crystal; symmetry; system; method; remark; result; experimental value
VAlO₃; P2₁/m; (110) slab, d_slab = 10.4 Å; r²SCAN+D3(BJ)-ATM; not the ground state; largest on-site spin moment 1.661 μ_B; -
MnN4H8Cl2; C2/m; -; GGA-PBEsol; -; largest on-site spin moment 4.314 μ_B; -
NiAsO₄; I4₁md; (110) slab, d_slab = 13.2 Å; GAM; -; largest on-site spin moment 0.834 μ_B; -
RaBiO2I; Cmcm; Se substituting for I, 1 in 8; HSE06; doubtful: two programs disagree under PBEsol; largest on-site spin moment 0.817 μ_B; -
Sr2FeNbO6; P21/c; (010) surface, 11.1 Å film; GAM; not the ground state; largest on-site spin moment 3.984 μ_B; -
CaMnIrO₄; P2/m; -; HSE06; -; largest on-site spin moment 3.513 μ_B; -
MnCr₂GeS₆; R3; -; LDA; doubtful: the moment doesn't fit the electron count, so bands are partly filled on this k-mesh; largest on-site spin moment 3.757 μ_B; -
NiRhF₆; R3̄; -; r²SCAN+rVV10; -; largest on-site spin moment 1.808 μ_B; -
SrMn₂F₆; C2/m; -; AM05; not the ground state; largest on-site spin moment 4.635 μ_B; -
brannerite UTi₂O₆; -; -; GGA-PBEsol; -; largest on-site spin moment 1.367 μ_B; -
Sr₄MoAlO₈; Cmmm; -; LDA; doubtful: differences from other cells or methods may come from unequal k-meshes, smearings or other settings; largest on-site spin moment 0.599 μ_B; -
Mn2GeO4; -; (010) film, about 14 Å thick, with Zn for the outermost Mn; HSE06; -; largest on-site spin moment 4.332 μ_B; -
Ba₂MnO₃; C2/c; -; mTASK; not the ground state; largest on-site spin moment 4.512 μ_B; -
NaMnBi; P4/nmm; -; MS-B86bl; -; largest on-site spin moment 4.006 μ_B; ordered moment = 4.5 μB (powder, for Mn, 16 K, neutron diffraction)
H₂MnP₂O₇; C2/c; -; r²SCAN; -; largest on-site spin moment 4.367 μ_B; -
Fe₈Pt₆CoPd; P1̄; -; HSE12s; -; largest on-site spin moment 3.660 μ_B; -
YVN₂; P6₃/mmc; (112̄0) slab, d_slab = 7.7 Å; HSE06; doubtful; largest on-site spin moment 1.145 μ_B; -
Cr2GaC; R3m; (11-20) surface, 8.5 Å film; GGA-PBEsol; doubtful: differences from other cells or methods may come from unequal k-meshes, smearings or other settings; largest on-site spin moment 1.892 μ_B; -
olivine CoPO₄; -; Ni substitutional on Co, x_Ni = 12.5%; r²SCAN; not the ground state; largest on-site spin moment 3.029 μ_B; -
MgV₂P₂O₁₀; C2/m; -; GGA-PBEsol; -; largest on-site spin moment 0.738 μ_B; -
FrRbMnF₆; F4̄3m; -; HLE17; -; largest on-site spin moment 2.939 μ_B; -
ScCo; Pm-3m; -; r²SCAN; doubtful: the moment doesn't fit the electron count, so bands are partly filled on this k-mesh; largest on-site spin moment 1.037 μ_B; -
HfNbNi₂Si₄; P4mm; -; GGA-PBEsol; doubtful; "largest on-site spin moment 0.000 μ_B; spin polarization ratio near the Fermi energy -1.88 %"; -
Rb₂NaMnO₄; P2₁/m; (010) slab, d_slab = 8.9 Å; HSEsol; -; largest on-site spin moment 1.634 μ_B; -